Computed values

crystal	space group	case	method	cell volume per atom [Å^3/atom]	lab value
tantalum hemihydride (Ta2H)	#195	-	r2SCAN	13	-
ordered Mg0.5Zn0.5Be2N2	#166	-	PBE	8	-
Ti3CO2	#71	-	PBE	10	-
1T-Lu2CCl2	#164	-	r2SCAN	21	-
NaGaS2 (sodium gallium sulfide)	#122	-	r2SCAN	23	-
zinc-blende CoO	F-43m	-	HSE06	12	CoO (Fm-3m): volume = 9.68 Å³/atom (diffraction)
intermetallic LiBaBi	#189	-	r²SCAN+rVV10	33	-
LiNdO2	P-4m2	-	r2SCAN	13	-
CuMgNi3O5 (copper magnesium nickel oxide)	#12	-	r2SCAN	9	-
BiO5P	#15	-	r2SCAN	14	-
intermetallic PdCuSn	#139	-	PBEsol	16	-
YPd2	Imma	-	r2SCAN	20	-
PtPoO4	#11	-	r²SCAN+rVV10	14	-
Mo2NbTe5I	#160	-	r²SCAN+rVV10	26	-
intermetallic Zr5MnAl3	#193	-	r2SCAN	20	-
Rb2GaCrCl6 (rubidium gallium chromium chloride)	#225	-	r²SCAN+U	27	-
SrMgSnS4 (strontium magnesium tin sulfide)	#40	-	r²SCAN+rVV10	25	-
VPb2O2F5	#2	-	r2SCAN	14	volume = 14.36 Å³/atom (100 K, diffraction)
KMo3Te3 (potassium molybdenum telluride)	#176	-	r2SCAN	27	-
intermetallic Pd2Pt4Cu3Zn3	#123	no spin	r2SCAN	14	-
Cr2F9	P1	-	r²SCAN+U	12	-
Zn2Al3Hf2N7 (zinc aluminum hafnium nitride)	#160	-	r2SCAN	11	-
CaPtC2N2	#38	-	r2SCAN	18	-
Li2ThSe3 (lithium thorium selenide)	#12	-	rev-vdW-DF2	24	-
intermetallic Hf4CoNi	#97	-	r2SCAN	18	-
LiMn2O3 (lithium manganese oxide)	#36	-	r2SCAN	12	-
tungsten(IV) oxide (WO2)	#160	-	PBE	14	WO2 (P21/c): volume = 11.09 Å³/atom (diffraction)
Cs2TlF5 (cesium thallium fluoride)	#71	-	r2SCAN	26	-
TaCu2PN4	#82	-	r²SCAN+rVV10	11	-
SmMgCu	P-62m	-	r2SCAN	22	-
RbLiZn3O4	Cm	-	r²SCANh	13	-
nickelous hydroxide (Ni(OH)2)	#31	-	r2SCAN	7	Ni(OH)2 (P-3m1): volume = 7.80 Å³/atom (293 K, diffraction)